Calculated properties

rhombohedral perovskite lanthanum cobalt oxide
functional: DFT-r2SCAN
formation energy from the elements: -2.55 eV per atom
experimental value: formation enthalpy -1232 kJ/mol (powder, 298.15 K, acid solution calorimetry)

rhombohedral InBiSb2Se6 [R3m]
functional: r2SCAN+D3(BJ)
formation energy from the elements: -0.41 eV per atom

tetragonal IrFeLaSi2 [I-4m2]
functional: MACE-MPA-0 (machine-learned potential)
formation energy from the elements: -0.85 eV per atom

monoclinic SnTi2ZrS8 [P2/m]
functional: rVV10
formation energy from the elements: -1.21 eV per atom

orthorhombic NiNb [Pmma]
functional: DFT-PBEsol
formation energy from the elements: -0.17 eV per atom
experimental value: Nb6.5Ni6.5 (alloy, R-3m): formation enthalpy -293.8 kJ/mol (calorimetry)

monoclinic V2CuTe4 [C2/m]
functional: DFT-PBEsol
formation energy from the elements: -0.23 eV per atom

ScHfO2 [P63/mmc]
functional: OFR2
formation energy from the elements: -2.62 eV per atom

hexagonal InRbPH [P6_3mc]
functional: PET-OMAD-S+D3(BJ) (machine-learned potential)
formation energy from the elements: -0.32 eV per atom